First-principles data

rhombohedral NaFeO₃ in R3̄ by r²SCAN -> atomic volume 11 A^3/atom
tetragonal Mg₂CrAsSe in P4/nmm by r2SCAN+rVV10 -> atomic volume 19 A^3/atom
hexagonal Na₆BiH₂Br in P6₃/mmc by r2SCAN+rVV10 -> atomic volume 21 A^3/atom
monoclinic Li₂MnF₅ in C2/c by r²SCAN -> atomic volume 10 A^3/atom; vs measured: volume 10.62 Å³/atom (diffraction)